## Pb2AsTaO6 in Amm2, -2% uniaxial strain along [001]
PBEsol results
strain energy per atom: 1.541 meV/atom
stress along the uniaxial loading direction (positive for tension): -1.418 GPa

## Li2W2O7 in P-1
HSE06@PBE results
calculated lowest direct band-gap energy E_dir: 5.442 eV
lab value: band gap = 4.03 eV (powder, UV-Vis diffuse reflectance)

## L12 Cu3Ag in Pm-3m, +1% biaxial strain in the (001) plane
PBEsol results
calculated band gap: 0.0 eV

## Ga4PSb3 in #25
SCAN results
remark: doubtful: the gap is so narrow that the bands may be crossed or inverted
calculated lowest direct band-gap energy E_dir: 0.045 eV